BaCuTeF [P4/nmm]
functional: GW (G0W0 from r2SCAN)
calculated electronic band gap: 2.2 eV
expt.: band gap 2.3 eV

K<sub>3</sub>Zn<sub>2</sub>F<sub>9</sub> [No. 164]
functional: HSE06 hybrid DFT
calculated electronic band gap: 0.1 eV